Simulation summary

tetragonal Cs2Rb4Co2O5 [P42/mnm] by PBE+U => heat of formation -1.38 eV/atom
ScInN2 [P4/mmm] by MS2 (remark: doubtful: it includes the strain energy of another functional's geometry) => heat of formation -0.88 eV/atom
monoclinic BaNi2Ga2O7 [C2/c] by PBE+U => heat of formation -1.84 eV/atom
Cd3NSb [Pmmm] by PET-OMAD-S (machine-learned potential) => heat of formation 0.32 eV/atom
ScTaN2F2 [P-4m2] by SevenNet-0 (machine-learned potential) => heat of formation -2.21 eV/atom
tetragonal MnPtSb [P42/mmc] by DFT (r2SCAN) => heat of formation -0.46 eV/atom
PtSeTe [P-3m1], P-3m1 order with 25% unlike pairs by r2SCAN+D3(BJ) => heat of formation -0.40 eV/atom
rhombohedral Zn5S4Se [R3m] by PET-OMat-S (machine-learned potential) => heat of formation -0.79 eV/atom
trigonal Sc3Y2AlN6 [P3m1] by DFT (PBEsol) (remark: doubtful: it includes the strain energy of another functional's geometry) => heat of formation -1.62 eV/atom
cubic PtFe [Pm-3m] by PET-OMat-S (machine-learned potential) (remark: not the ground state) => heat of formation -0.06 eV/atom; vs experiment: PtFe (P4/mmm): formation enthalpy -45.9 kJ/mol (give or take 0.02)
tetragonal VTiCN [P4/mmm] by SevenNet-0 (machine-learned potential) => heat of formation -1.01 eV/atom
orthorhombic Cd3PAs [Cmme] by DFT (r2SCAN) => heat of formation 0.04 eV/atom
W2TiSnS8 [P-6m2] by DFT-LDA (remark: doubtful: it includes the strain energy of another functional's geometry) => heat of formation -0.82 eV/atom
tetragonal PbS2 [I4/mcm] by DFT (r2SCAN) => heat of formation -0.42 eV/atom
trigonal WTaS3Se [P3m1] by PBE+D3(BJ) => heat of formation -0.97 eV/atom
TaWTe4, 2D sheet by PET-MAD-S 1.6 (machine-learned potential) => heat of formation -0.25 eV/atom
tetragonal MgCuO2 [P4mm] by rev-vdW-DF2 => heat of formation -1.52 eV/atom
monoclinic TaNbW2 [C2/m], C2/m atomic arrangement with 67% mixed pairs by optB88-vdW => heat of formation -0.06 eV/atom
Sr2PbNbO6 [Fm-3m] by DFT-LDA => heat of formation -2.60 eV/atom
tetragonal Ba2NbZrO6 [P4/mmm] by DFT (r2SCAN) (remark: doubtful: it includes the strain energy of another functional's geometry) => heat of formation -3.31 eV/atom
hexagonal MnCoGe [P63/mmc] by optB86b-vdW (remark: doubtful: it includes the strain energy of another functional's geometry) => heat of formation -0.19 eV/atom
trigonal SnGe2 [P3m1] by PW91 (remark: doubtful: it includes the strain energy of another functional's geometry) => heat of formation 0.08 eV/atom
orthorhombic BiNbSe4 [Cmmm] by DFT (PBE) => heat of formation -0.35 eV/atom
monoclinic HfTaNb2N4 [P2/m] by DFT (PBE) => heat of formation -1.17 eV/atom